DFT results

formula	method	volume [Å³ per atom]	measured
face-centered cubic palladium	DFT-PBEsol	14.6	volume = 14.75 Å³/atom (diffraction)